Simulation summary

- ordered Zr0.5Ti0.5Co (space group Fm-3m), (111) biaxial strain, ε = -2.4%: PET-OMat-S (machine-learned potential) cell volume per atom 14.6 Å³ per atom
- wurtzite manganese(II) telluride (space group P63mc), (10-10) biaxial strain, ε = +2%: PBEsol (remark: not the ground state) cell volume per atom 31.1 Å³ per atom [measured: unstrained MnTe (P63/mmc): volume = 25.70 Å³/atom (300 K, diffraction)]
- Co1 Sc1 Zn1 Zr1 (space group P4mm): PBEsol cell volume per atom 16.5 Å³ per atom
- As1 Bi1 (space group C2/m): PBEsol cell volume per atom 27.6 Å³ per atom
- Al5 Ga2 P7 (space group R3m): r2SCAN cell volume per atom 20.4 Å³ per atom
- Ga2 Ru1 (space group Fddd): SCAN cell volume per atom 13.8 Å³ per atom
- Cl1 Na1 O2 (space group C2/c): MACE-MPA-0 (machine-learned potential) cell volume per atom 15.9 Å³ per atom
- Cu2 Ni1 Sn1 (space group P4/mmm), -1.5% [110] uniaxial strain: rMS-RPBEl cell volume per atom 13.4 Å³ per atom [measured: unstrained Cu2 Ni1 Sn1 (Fm-3m): volume = 13.26 Å³/atom (diffraction)]